compound, space group, functional, result, expt.
Na3IrAu2Sn3, P-62m, DFT-r2SCAN, theoretical band gap 0.00 eV, -
Sc2NiGe6, Cmmm, DFT-r2SCAN, density 6.23 g/cm³; cohesive energy 4.43 eV/atom; states at Fermi level 0.294 per eV per atom, -
CaZrO3 (calcium zirconate), R3c, DFT-r2SCAN, formation energy -3.58 eV per atom, "CaZrO3 (Pnma): formation enthalpy = -1776 kJ/mol (powder, 298.15 K, hydrofluoric acid solution calorimetry)"
KB4CN3, Pmm2, DFT-HSE06, theoretical band gap 2.43 eV, -
(201)-oriented TiNbN2 surface, C2/m, DFT-r2SCAN, work function 2.81 eV, -
KZr8Ge8Sb4Te4, Cmmm, r2SCAN+rVV10, magnetic moment 0.00 μB per atom, -
ZnAlON, P3m1, DFT-r2SCAN, density 4.63 g/cm³; cohesive energy 4.86 eV/atom, -
Nb5Bi2, I4/mmm, DFT-r2SCAN, density 9.45 g/cm³; energy above competing phases 27 meV/atom; cohesive energy 5.27 eV/atom; states at Fermi level 0.74 per eV per atom, -